At the PBEsol level, Rb2Ca2Cl5Br [Cmmm, orthorhombic] (on the lattice of Cs2Ca2Cl5Br) shows a computed smallest direct gap of 4.598 eV.
According to PBEsol, magnetite (Fe3O4) [Fd-3m] (+1.6% biaxial strain in the (001) plane) has a density of states within about 0.4 eV of the Fermi level of 0.457 states/eV per atom, a largest spin moment on one atom of 3.356 μB, an energy relative to the unstrained cell of 3.475 meV/atom and a mean in-plane stress, positive in tension of 3.329 GPa. In experiments on unstrained Fe3O4 (Fd-3m), the ordered moment is 3.7 μB (powder, for Fe, 298 K, B (octahedral) site, room temperature uncertain).
At the PBE level, a sheet of tin monoxide (+1% uniaxial strain along a shortest lattice vector) shows an ionization energy of 5.25 eV.
At the PBE level, rock-salt InN [Fm-3m] (on the lattice of HfN) shows a shear modulus (Hill average) of 132.9 GPa, a Young's modulus (Hill average) of 341.4 GPa, an elastic constant C11 of 442.5 GPa, an elastic constant C12 of 175.7 GPa and an elastic constant C44 of 132.5 GPa.
At the PBEsol level, MgCd2ZnO4 [Pm] (+3% uniaxial strain along [001], other dimensions held) (remark: doubtful) shows an energy relative to the unstrained cell of 6.752 meV/atom.
According to PET-MAD-S 1.6 (machine-learned potential), Li3N [P6/mmm] (-0.5% uniaxial strain along [0001]) has a volume of 10.8 Å³/atom. In the lab, unstrained Li3N (P6/mmm) shows a volume of 11.36 Å³/atom (diffraction).
According to PBE, CrVO4-type PVO4 (-2.4% uniaxial strain along [100]) (remark: not the ground state) has a net moment of 0.33 μB/atom.
According to PET-OMAD-S (machine-learned potential), ZrVW [Imma] (+1.2% biaxial strain in the (010) plane) has an energy relative to the unstrained cell of 2.914 meV/atom and a mean in-plane stress, positive in tension of 2.109 GPa.
At the PBEsol level, Rh5B4 [P63/mmc, hexagonal] (-1.2% biaxial strain in the (10-10) plane) shows a lattice constant c of 19.85 Å, a density of 9.789 g/cm³, a mean distance to the nearest neighbour of 2.106 Å, a shortest distance from Rh to its first shell of neighbours of 2.059 Å, a longest distance from Rh to its first shell of neighbours of 2.308 Å and a strain normal to the (10-10) plane of 1.477 %. When unstrained Rh5B4 (hexagonal, P63/mmc) is measured, a = 3.306, c = 20.394 Å and the density is 9.6 g/cm³ (theoretical density).
At the PBE level, Nb2O5 [Cmmm] (-2.4% uniaxial strain along [100]) shows a volume of 14.0 Å³/atom. As measured, unstrained Nb2O5 (C2/c) has a volume of 11.91 Å³/atom (diffraction).
At the PBEsol level, rhombohedral cesium germanium iodide (+0.5% biaxial strain in the (11-20) plane) shows a mean electron mass of 0.22 m_e.
According to PBEsol, HfSn3Se8 [P-4m2] has a computed band gap of 0.00 eV.
At the MACE-MPA-0 (machine-learned potential) level, carbon dioxide [P6222, hexagonal] shows a lowest optical phonon at the zone centre (negative if imaginary) of -243.3 cm⁻¹.
At the PBE level, HfTi3N4 [Pm-3m, cubic] (on the lattice of Ti3CrN4) shows a density of states within about 0.2 eV of the Fermi level of 0.362 states/eV per atom.
According to LDA, Co2NiSi6 [I4/mmm, tetragonal] (+2.4% biaxial strain in the (001) plane) has a computed band gap of 0.00 eV.
According to LDA, NbMoSe3Te [P3m1, trigonal] has a volume of 21.4 Å³/atom.